Simulation summary

At the r²SCAN level, TaVW [P4/nmm] shows a volume per atom of 16 Å³ per atom.
At the r²SCAN level, Mn$_{4}$FeGe [Cm] shows a volume per atom of 13 Å³ per atom.
According to r2SCAN+rVV10, Ta2Cr [P42/mnm] has a volume per atom of 16 Å³ per atom.
According to r2SCAN+U, BaCo3(P2O7)2 [P21/c] has a volume per atom of 12 Å³ per atom. Experimentally, BaCo3(P2O7)2 (P21/c) has a volume of 11.99 Å³/atom (293 K, diffraction).